Simulation summary

Crystal & Space group & Case & Theory & Remark & Result & experiment \\
\hline
chalcopyrite AgAlS$_{2}$ & - & - & LDA & - & calculated minimum direct energy gap 1.791 eV & band gap = 3.13 eV (single crystal, room-temperature gap) \\
Sn$_{2}$CdO$_{2}$Cl$_{2}$ & #12 & in the Sn$_{2}$ZnO$_{2}$Cl$_{2}$ lattice & r2SCAN & - & calculated minimum direct energy gap 2.576 eV & - \\
MgZn$_{2}$O$_{3}$ & #139 & biaxial ε$_{∥}$ = +0.75%, (001) plane & HSE06 & - & calculated minimum direct energy gap 4.364 eV & MgZn2O3 (alloy, P63mc): band gap = 3.99 eV (film, optical transmission) \\
BaAl2ZrO6 & P-3m1 & - & B1WC & - & calculated minimum direct energy gap 3.866 eV & - \\
Rb$_{4}$Pt$_{2}$S$_{2}$TeSe & #8 & - & revPBE0+SOC & - & calculated minimum direct energy gap 3.154 eV & - \\
ZrNH & F-43m & - & B1WC & - & calculated minimum direct energy gap 2.871 eV & - \\
BeMgGe$_{2}$As$_{4}$ & #121 & - & r2SCAN & doubtful: the gap is so narrow that the bands may be crossed or inverted & calculated minimum direct energy gap 0.181 eV & - \\
1T-SnSe$_{2}$ & - & - & GW (G0W0@HSE06) & - & calculated minimum direct energy gap 2.073 eV & smallest direct gap = 1.62 eV (CdI2 type (C6), direct transition, optical absorption) \\
AlBP$_{2}$ & #156 & -2% uniaxial deformation along [11-20] & TASK & - & calculated minimum direct energy gap 1.875 eV & - \\
LiSrP & P63/mmc & on the lattice of LiSrAs & mBJ & - & calculated minimum direct energy gap 2.114 eV & - \\
CdO & #136 & - & PBEsol0 & - & calculated minimum direct energy gap 1.688 eV & CdO (rock salt, Fm-3m): smallest direct gap = 2.3 eV \\
Rb$_{2}$CuBi & #63 & - & PBEsol & - & calculated minimum direct energy gap 0.740 eV & - \\
CdZn$_{4}$S$_{4}$Se & #160 & - & B3PW91 & - & calculated minimum direct energy gap 2.120 eV & - \\
CsRbCaCl4 & I4mm & +2.4% biaxial strain in the (001) plane, other dimensions held & r²SCANh+SOC & - & calculated minimum direct energy gap 6.295 eV & - \\
CdGaSbSe & R3m & - & revM11 & - & calculated minimum direct energy gap 4.977 eV & - \\
CaCsSCl & R3m & on the lattice of CaTlSCl & DD-PBE0 & - & calculated minimum direct energy gap 5.284 eV & - \\
B$_{2}$NP & #115 & biaxial ε$_{∥}$ = +2%, (001) plane & WC & - & calculated minimum direct energy gap 0.363 eV & - \\
K$_{3}$Ta$_{2}$NbO$_{9}$ & #164 & - & optB88-vdW & - & calculated minimum direct energy gap 2.116 eV & - \\
TiSnPtS$_{6}$ & #146 & biaxial ε$_{∥}$ = +1.2%, (0001) plane & HSE06+D3(BJ) & - & calculated minimum direct energy gap 1.405 eV; elastic strain energy 2.732 meV atom⁻¹; half-trace of the in-plane stress tensor (compression negative) 1.870 GPa & - \\
K$_{4}$GaBr$_{5}$ & #79 & +3% biaxial strain in (001), no Poisson relaxation & r2SCAN & - & calculated minimum direct energy gap 4.011 eV & - \\
CuBi$_{3}$O$_{6}$ & #10 & - & DSH & - & calculated minimum direct energy gap 2.309 eV & - \\
HgGa$_{2}$S$_{2}$Se$_{2}$ & #5 & at a pressure of 1 GPa & evGW0@r²SCAN & - & calculated minimum direct energy gap 2.496 eV & - \\
CdZn$_{3}$S$_{4}$ & #215 & - & DD-r²SCANH & - & calculated minimum direct energy gap 3.483 eV & Cd0.25Zn0.75S (alloy, P63mc): band gap = 3.2 eV (film, optical absorption) \\
CdZn4SeTe4 & R3m & +2.4% biaxial strain in the (10-10) plane & HSE06 & - & calculated minimum direct energy gap 1.032 eV; elastic strain energy 8.801 meV atom⁻¹; half-trace of the in-plane stress tensor (compression negative) 1.980 GPa & - \\